First-principles data

* AuBaGeZn2 (space group I4mm), Ag_Au, on 1 of 5 sublattice sites: r2SCAN+SOC density of electronic states g(E) within roughly 0.4 eV on either side of the Fermi level 0.359 states/eV per atom
* Ir2O2F3 (space group C2/c), (001) surface, 10.8 Å film: SevenNet-0 (machine-learned potential) surface energy σ 0.89 J/m²
* β-P2W, Li_W, on 1 of 12 sublattice sites: N12 (remark: doubtful: it includes the strain energy of another functional's geometry) energy of substitution 2.36 eV
* Ga2PdPtZr2 (space group P-6m2): DFT-PBEsol bulk elastic modulus 155 GPa
* AuP8Pd3 (space group R-3), S_P (next to 1 P and 3 Pd), x_S = 12.5%: rev-vdW-DF2 density of electronic states g(E) within roughly 0.4 eV on either side of the Fermi level 0.408 states/eV per atom
* AgCRuSc2 (space group P4/mmm), B_C, on 1 of 6 sublattice sites: DFT-PBEsol density of electronic states g(E) within roughly 0.4 eV on either side of the Fermi level 0.555 states/eV per atom
* HgZn2S2Te (space group P3m1), Se substituting for Te (next to 4 Zn), 1 in 8: DFT (r2SCAN) energy of substitution -0.75 eV
* Sn2Sb2STe4 (space group P-3m1): TPSSh calculated largest gap near E_F 0.449 eV, calculated energy of the lowest unoccupied state relative to the highest occupied state 0.449 eV
* Ag2Al2STe3 (space group P1): DFT-PBEsol CBM effective mass 0.13 mₑ
* CaLaAsSe (space group R3m): DFT-PBEsol (remark: without LO-TO splitting) highest-frequency Γ mode without LO–TO splitting 212 cm⁻¹
* AlV3Zr2 (space group R-3m), Mo_Zr, x_Mo = 12.5%: r2SCAN+SOC density of electronic states g(E) within roughly 0.4 eV on either side of the Fermi level 1.346 states/eV per atom
* Au3CuLa2 (space group Pmm2), La_Au^{0} (next to 3 Au), 24-atom cell, chemical potentials of the pure elements: DFT-PBEsol formation enthalpy 1.57 eV
* SnGeSb4Te8 (space group C2/m), sheet, 1 layer: HSE06@PBE calculated minimum direct energy gap 1.003 eV
* Al4As3InSb2 (010) (space group Cm), film 6.3 angstroms in thickness: MS-B86bl ionization potential (IP) 5.18 eV
* 9R-BaO3Ru (space group R-3m), Cd_Ru (site 2 of 2), on 1 of 6 sublattice sites: DFT (r2SCAN) density of electronic states g(E) within roughly 0.4 eV on either side of the Fermi level 0.602 states/eV per atom
* Br3InMg (001) (space group Pnma), film 22.7 angstroms in thickness: HSE06@PBE conduction band minimum below the vacuum level 3.51 eV
* Ag12AlMg3 (space group P4/mmm), Mg_Ag^{0} (site 4 of 5), 32 atoms/cell: DFT (r2SCAN) average outward displacement of the defect's nearest neighbors 0.028 Å, max. displacement of host atoms 0.111 Å
* Cd2MgSe4Zn (11-20) (space group P3m1), film 10.5 angstroms in thickness: HISS calculated minimum direct energy gap 3.014 eV
* AgAuCl6Cs2 (space group I4/mmm): r2SCAN+D3(BJ)+SOC average volume per atom 28.9 Å³/atom; vs experiment: volume 29.98 Å³/atom (diffraction)
* SiTe2, Sn_Si in a sheet, on 1 of 8 sublattice sites: DFT-PBEsol ionization potential (IP) 5.00 eV
* AgIn5 (010) (space group Cmmm), film 13.1 angstroms in thickness: hybrid DFT (HSE06) calculated band gap E_g 0.00 eV
* wurtzstannite Cu2GeS4Zn, Cd_Cu, on 1 of 8 sublattice sites: DFT (r2SCAN) energy of substitution 0.84 eV
* FeNiPt2 (space group P4/mmm), Au_Ni, on 1 of 8 sublattice sites: PBEsol+DMFT largest paramagnetic-state d-shell local moment at long times 2.785 Bohr magnetons, highest instantaneous on-site magnetic moment of the d electrons 2.950 Bohr magnetons
* BNi6Sc2 (111) (space group Fm-3m), film 17.3 angstroms in thickness: DFT (LDA) (remark: doubtful: it includes the strain energy of another functional's geometry) surface energy σ 1.96 J/m²